Task: estimate the PET-OMat-S (machine-learned potential) result for WSnS4 [Cmmm] (remark: doubtful: it relaxed to a cell whose proportions differ from the given one's by over 8%).
Answer: lowest ω_opt(Γ) (< 0 if imaginary) -69.44 cm^-1

Q: What does PBEsol give for Pb5Ge7 [C2] (using the Sn5Ge7 cell parameters)?
A: The electronic density of states near the Fermi level (within about 0.4 eV) is 0.479 states/eV per atom.

Task: estimate the WC result for 2H-silver aluminate ((0001) plane strained biaxially by +3%).
Answer: computed E_g 1.50 eV
In experiments on unstrained AgAlO2 (Pna21), the band gap is 2.95 eV (powder).

Task: estimate the revPBE result for Ni4AuCuSn2 [R-3m].
Answer: cell volume per atom 14.6 Å3/atom

Q: What does WC give for SnSiC2 [P3m1] (P3m1 ordered phase, 12% dissimilar pairs) (remark: doubtful: it includes the strain energy of another functional's geometry)?
A: The energy per atom referenced to the P3m1-ordered phase with 25% unlike pairs is 6.463 meV/atom.

Q: What does AM05 give for LiGaGe [P6_3mc] ((0001) plane strained biaxially by +1%) (remark: doubtful)?
A: The electronic density of states near the Fermi level (within about 0.2 eV) is 0.088 states/eV per atom.

Q: What does PBE give for PbRuO3 [Pm-3m]?
A: The cell volume per atom is 12.7 Å3/atom.

Task: estimate the PBEsol result for K2TaNbO6 [P4/mmm] (8 GPa).
Answer: lowest ω_opt(Γ) (< 0 if imaginary) -101.8 cm^-1 and mean clamped-ion dielectric constant 5.884

Q: What does PBE give for CdFeTe2 [P-4m2] ((001) plane strained biaxially by +2%)?
A: The computed E_g is 0.00 eV.

Q: What does r2SCAN+D3(BJ) give for LaLuSi2O7 [C2]?
A: The computed E_g is 5.30 eV.

Task: estimate the GW (G0W0 from PBE) result for SbVBr8 [P2] ((010) plane strained biaxially by -4.5%) (remark: doubtful: the step to a band edge, which was taken from another method's bands, may not hold here).
Answer: computed direct band gap 1.085 eV

Task: estimate the HSE06@PBE result for an atomically thin sheet of antimony(III) telluride (Sb2Te3).
Answer: E_vac − E_CBM 3.81 eV